DFT results

PBE0 gives As2CaZn2 (space group P-3m1) ((0001) plane strained biaxially by -3%, remaining dimensions unchanged) a computed smallest direct gap of 2.324 eV. PET-OMat-S (machine-learned potential) gives AlB2-type B2Sc (-0.8% isotropic strain within the (0001) plane) (remark: without LO-TO splitting) a highest zone-center phonon frequency of 788 cm⁻¹. rVV10 gives CS2 (space group Pa-3) (remark: without LO-TO splitting) a highest zone-center phonon frequency of 1497 cm⁻¹. Measurements on CS2 (Cmce) find a highest zone-centre phonon of 1530 cm⁻¹ (ATR infrared). WC gives CuO (space group P42/mmc) (-1.6% uniaxial strain along [100]) a volume of 10.7 Å³ per atom. Experiment gives unstrained CuO (C2/c) a volume of 9.85 Å³/atom (diffraction). DFT-r2SCAN predicts that LaGe2NbO8 (space group I-4) has a formation energy of -2.47 eV per atom. DFT-HSE06 gives NbSiTa2 (space group Ama2) (-1% isotropic strain within the (010) plane) a computed band gap of 0.00 eV. DFT-HSE06 gives Al3As2InSb2 (space group R3m) a lattice constant a of 4.266 Å, a lattice constant c of 41.83 Å, a density of 4.451 g/cm³, a mean distance to the nearest neighbour of 2.571 Å, a shortest distance from As to its first shell of neighbours of 2.454 Å and a longest distance from As to its first shell of neighbours of 2.654 Å. r2SCAN-L gives ordered Rb0.8Na0.2H (space group R-3m) a hole mass (harmonic mean over directions) of 1.619 m_e.